K2Mn3V2O8(CO3) (P63/m): theory against experiment

Volume. Calculations give 13.71 Å³/atom with r2SCAN+U. In the lab it is 13.81 Å³/atom (293 K, diffraction).

Curie-Weiss temperature. Calculations give -168 K with r2SCAN+U. Experiment gives -114 K (Curie-Weiss fit 200-300 K with temperature-independent term, B = 1 T, magnetic susceptibility).